Cd₂BiTaO₆ [R3̄], ε_biax = -3% in the (0001) plane by GGA-PBE -> V/N 13.8 Å³/atom
GaNi2Cu [Fm-3m] by GGA-PBEsol -> E_form -0.28 eV atom⁻¹
ZrS₂ [P4₂/nmc] by GW (G₀W₀@PBE) -> calculated minimum direct band gap 1.644 eV
Au₂InScF₆ [Fm3̄m] by DFT-LDA -> density of electronic states g(E) within roughly 0.2 eV on either side of the Fermi level 0.355 states/eV per atom
PtHg₂ [P4/mmm], +3% strain along the [110] axis, no transverse cell relaxation by r²SCAN (remark: doubtful) -> strain energy per atom 5.710 meV per atom
In₇AlN₈ [P4̄2m] by r²SCAN -> V/N 14.9 Å³/atom
tetradymite-type Sb₂SeTe₂, ε_biax = +0.75% in the (0001) plane by PBE+D3(BJ) -> unit-cell parameter a 4.219 Å, lattice constant c 29.06 Å, mass per unit volume 6.423 g/cc, mean nearest-neighbour distance 2.994 Å, minimum first-shell coordination distance d_min of Sb 2.992 Å, longest Sb bond length in the first coordination shell 3.000 Å; vs measured: unstrained Sb2SeTe2 (tetradymite type, R-3m): a = 4.188, c = 29.937 Å
GaS, atomically thin sheet by GGA-PBEsol -> reciprocal of the direction-averaged inverse hole effective mass 3.196 m_0
Ba2ZrTiO6 [Fm-3m], +0.5% biaxial strain in the (001) plane by GGA-PBEsol -> V/N 13.6 Å³/atom
GeSiO₄ [R3̄m] by GGA-PBE (remark: doubtful) -> V/N 19.2 Å³/atom
VTiSi₂ [Pmmm] by MACE-MPA-0 (machine-learned potential) (remark: without LO-TO splitting) -> highest-frequency Γ mode without LO–TO splitting 370 1/cm
LiPtIn₂ [Fm3̄m] by GGA-PBEsol -> V/N 17.2 Å³/atom
fluorite-type MgF₂ by r²SCAN -> V/N 9.8 Å³/atom; vs measured: MgF2 (P42/mnm): volume 10.87 Å³/atom (diffraction)
Ti₄Al₂CN [P3̄m1] by r²SCAN -> density of electronic states g(E) within roughly 0.2 eV on either side of the Fermi level 0.444 states/eV per atom
GaAl₃O₆ [R3̄], +1.5% uniaxial strain parallel to [0001] by GGA-PBEsol -> strain energy per atom 1.795 meV per atom, stress along the uniaxial loading direction (positive for tension) 4.296 GPa
Hf₃SSe₄Te [P3m1] by r²SCAN (remark: doubtful: it includes the strain energy of another functional's geometry) -> E_form -1.47 eV atom⁻¹
Ga₇CCl₁₂ [R3̄], under 4 GPa pressure by GGA-PBE -> unit-cell parameter a 12.55 Å, lattice constant c 8.812 Å, mass per unit volume 3.837 g/cc, mean nearest-neighbour distance 2.380 Å, minimum first-shell coordination distance d_min of C 2.274 Å, longest C bond length in the first coordination shell 2.274 Å
AgBr [F-43m], +1.5% biaxial strain in the (001) plane, other dimensions held by r²SCAN -> electron effective mass 0.25 m_0; vs measured: unstrained AgBr (Fm-3m): electron mass 0.289 m_e
TiSb [P6₃/mmc], initially wurtzite by SCAN (remark: doubtful: it includes the strain energy of another functional's geometry) -> E_form -0.14 eV atom⁻¹; vs measured: formation enthalpy -140.6 kJ/mol, or -0.7286 eV/atom (combustion calorimetry)
hexagonal BaVSe3 [P63/mmc], no spin by GGA-PBE -> unit-cell parameter a 7.079 Å, lattice constant c 5.778 Å, mass per unit volume 5.630 g/cc, mean nearest-neighbour distance 2.720 Å; vs measured: BaVSe3 (P63/mmc): a = 6.999, c = 5.862 Å (diffraction)
Pt₃Zn₃Sn₂ [Pmm2], -0.8% uniaxial strain parallel to [100] by GGA-PBEsol -> V/N 16.9 Å³/atom
Sc₂GaN₃ [Immm] by GGA-PBE -> calculated minimum direct band gap 1.711 eV
WMoSeTe₃ [P3m1], ε_biax = +1% in the (0001) plane by GW (G₀W₀@PBEsol) -> calculated band-gap energy 0.84 eV
Hf2ZrS6, sheet, +0.75% biaxial strain in its plane by HSEsol -> calculated band-gap energy 1.98 eV
CuTa₃O₈ [Pmmn] by GGA-PBE -> electron effective mass 1.50 m_0
Li₂Sb₂O₃Te₃ [R3], -3% strain along the [0001] axis, no transverse cell relaxation by GGA-PBEsol -> mean nearest-neighbour distance 2.322 Å, minimum first-shell coordination distance d_min of Te 2.895 Å, longest Te bond length in the first coordination shell 3.297 Å
Nb₂MnFe [P4/mmm] by GGA-PBEsol -> mass per unit volume 8.891 g/cc, mean nearest-neighbour distance 2.619 Å, unit-cell parameter a 3.031 Å, lattice constant c 6.029 Å, mean distance between the niobium site and the 8 closest atoms 2.620 Å
Hg6S3Te2Se [P31m] by PET-OMAD-S (machine-learned potential) -> E_form -0.14 eV atom⁻¹
Ag₂CdHgAs₂S₆ [P1] by GGA-PBEsol -> calculated band-gap energy 1.23 eV
CuNiO2 [Pmmm] by PET-OMat-S (machine-learned potential) -> V/N 9.5 Å³/atom
GeNiSi [F4̄3m] by GGA-PBE -> density of electronic states g(E) within roughly 0.2 eV on either side of the Fermi level 0.341 states/eV per atom, average v_F 7.733 10⁵ m/s
Mg₄AsI₅ [I4/mmm] by vdW-DF-C09 -> calculated band-gap energy 0.99 eV